First-principles data

Within r2SCAN, A15 SiW3(221) surface is found to have a γ_surf of 2.98 J/m².
BaNbO6RbSn (space group F-43m) (temperature: 300) was studied in Boltzmann equation in PET-MAD, on a structure that the potential relaxed and DFT didn't, where its relative weight of the Wigner coherence term in κ_lat at 300 K (BTE with an ML interatomic potential) equals 4.00 %, its four-phonon scattering fraction for heat-carrying phonons at 300 K (BTE, MLIP) equals 4.0 %, its Λ50 at 300 K (phonon BTE, MLIP) equals 29.1 nm, its κL along a at 300 K (MLIP, BTE) equals 9.73 W m⁻¹ K⁻¹, its κph,b (300 K, MLIP + BTE) equals 9.73 W m⁻¹ K⁻¹ and its c-axis lattice thermal conductivity at 300 K from the Boltzmann transport equation with a machine-learned potential equals 9.73 W m⁻¹ K⁻¹.
Within Boltzmann equation in r2SCAN+U, with Mg's mass set to 58.7, MgNiO2 (space group R-3m) (temperature: 300, mass of: Mg, mass: 58.7) (remark: without scattering by spins) is found to have an orientation-averaged phonon thermal conductivity at 300 K from the Boltzmann transport equation using r²SCAN+U and a modified mass for one element of 25.66 W m⁻¹ K⁻¹, a κL along the highest-κL direction with one element's mass modified (BTE, r²SCAN+U, 300 K) of 26.52 W m⁻¹ K⁻¹, a r2SCAN+U BTE phonon thermal conductivity κph in the direction of poorest heat conduction at 300 K, with one element's atomic mass changed of 25.23 W m⁻¹ K⁻¹, a max/min anisotropy of κ_lat at 300 K from the r2SCAN+U phonon BTE with mass substitution on one element of 1.05, an isotopically pure κ_lat at 300 K (orientational average, phonon BTE, r²SCAN+U, mass substitution on one element) of 26.76 W m⁻¹ K⁻¹ and a κL along a at 300 K (r2SCAN+U BTE, one element's mass changed) of 25.23 W m⁻¹ K⁻¹.
CuF4Pt (space group P-1) was studied in r2SCAN+U, where its net magnetization equals 0.11 μB per atom.
KLaSn3Te5 (space group R3m) was studied in HSE06+D3, where its computed energy band gap equals 0.62 eV.
Within r2SCAN, the (20-1) surface of Ga4SnO8 (space group C2/m) is found to have a γ_surf of 0.83 J/m².
B3 beryllium telluride (temperature: 300) was studied in r2SCAN, where its c-axis phonon thermal conductivity κph at T = 300 K (Boltzmann transport equation, r²SCAN meta-GGA) equals 77.35 W m⁻¹ K⁻¹.
As measured, Cu2ZnGeS4 (I-4) has a refractive index of 2.65 (at 886 nm, variable-angle spectroscopic ellipsometry). Within HSE06 with independent particles, at long wavelengths, kesterite Cu2ZnGeS4 (space group I-4) is found to have a static-limit birefringence Δn(0) at the HSE06 independent-particle level of 0.008 and a static refractive index (HSE06, independent-particle approximation) of 2.49.
Within r2SCAN+rVV10, AlSe3Tl (space group Cc) is found to have a mass density of 5.64 g/cm3, a formation energy with respect to competing phases of 100 meV atom⁻¹ and a cohesion energy of 3.44 eV atom⁻¹.
R-13(01-12) surface (space group R3m) was studied in r2SCAN+rVV10, where its γ_surf equals 0.09 J/m².
Within r2SCAN, BeN3SiY (space group Cc) is found to have a shear modulus of elasticity of 74 GPa and a tensile modulus of 191 GPa.
Within r2SCAN, Zr3WN6 (space group Cmc21) is found to have a mass density of 7.19 g/cm3, a formation energy with respect to competing phases of -11 meV atom⁻¹ and a cohesion energy of 6.79 eV atom⁻¹.
Within Boltzmann equation in r2SCAN, CoS4Zn3 (space group P-43m) (temperature: 300) is found to have a r2SCAN Boltzmann-equation mean phonon linewidth relative to frequency at 300 K of 1.73 % and an off-diagonal fraction κOD/κL at 300 K (BTE, r2SCAN) of 0.79 %.
Within r2SCAN, AgIn2NaS4 (space group Imma) is found to have a bulk modulus B0 of 67 GPa.
Within r2SCAN, Li7Nb8O24 (space group P1) is found to have a mass density of 4.59 g/cm3, a formation energy with respect to competing phases of 41 meV atom⁻¹ and a cohesion energy of 6.08 eV atom⁻¹.
As measured, ZnSe (F-43m) has an ionisation energy of 6.76 eV. Within r2SCAN+rVV10, 2H-zinc(II) selenide(10-10) surface is found to have an E_vac − E_VBM of 5.93 eV.
Cu2Ge3As2Te2 (space group Pc) (wavelength: 1064, thickness: 10) was studied in r2SCAN+rVV10, from the optical spectrum, where its intraband plasma energy ħω_p equals 3.51 eV.
CF8S (space group Cmc2_1) (element: S) was studied in BSE on r2SCAN, where its redshift of the first sulfur K-edge peak from the conduction band onset by the Bethe-Salpeter equation equals 8.2 eV and its S K-edge linear dichroism equals 1.95 Mb.
As2CuNbSi2Zr(001) surface (space group P4/nmm) was studied in r2SCAN, where its γ_surf equals 0.86 J/m².
Within r2SCANh, of the electrons alone, at long wavelengths, ordered Hg0.5Zn0.5SiAs1.5P0.5 (space group P1) is found to have a birefringence of 0.036 and a refractive index of 3.358.
Ni3BeZn2 (space group P4/mmm) was studied in r2SCAN, where its lowest principal value of ρe-ph at 300 K from r2SCAN with any correction for spin-orbit interaction equals 4.31 μΩ-cm.
Within r2SCAN, HfNb (space group Imma) is found to have a bulk modulus B0 of 127 GPa.
Al4B7Be (space group P-6m2) was studied in r2SCAN, where its net magnetization equals 0.00 μB per atom.
Within r2SCAN+rVV10, BeAl2S4 (space group Fd-3m) is found to have a mean atomic volume of 16.3 Å3/atom.
NiO3Sr2 (space group Immm) was studied in r2SCAN+U, where its shear modulus of elasticity equals 70 GPa and its tensile modulus equals 175 GPa.
Within Meep, on r2SCAN with the gap of HSE06, Ir4NiOsSb6Ta3Y3 (space group Pmm2) is found to have a wire-grid extinction ratio (ER) at λ = 365 nm of 54.4 dB and a wire-grid transmittance T at λ = 365 nm of 59 %.
BH2NO(010) surface (space group P2_1/m) was studied in r2SCAN+rVV10, where its γ_surf equals 0.07 J/m².
ordered Hf0.75Zr0.25C (space group Pm-3m) was studied in r2SCAN, where its logarithmic average phonon frequency ω_log in r2SCAN equals 39.3 meV and its electron–phonon coupling constant times mean square phonon energy in r2SCAN equals 503 meV².
Within r2SCAN, Al4Li2N8NbV (space group P2_1) is found to have a mean atomic volume of 11.0 Å3/atom.
Sc4SeS5 (space group Pmmm) was studied in r2SCAN+rVV10, where its net magnetization equals 0.00 μB per atom.
As2Ca3Li2Mg3NaSbTe3 (space group P4/nmm) was studied in r2SCAN, where its mean atomic volume equals 26.4 Å3/atom.
Within HSE06, Ru2Te5Zn (space group Imm2) is found to have a computed min. direct gap of 1.33 eV.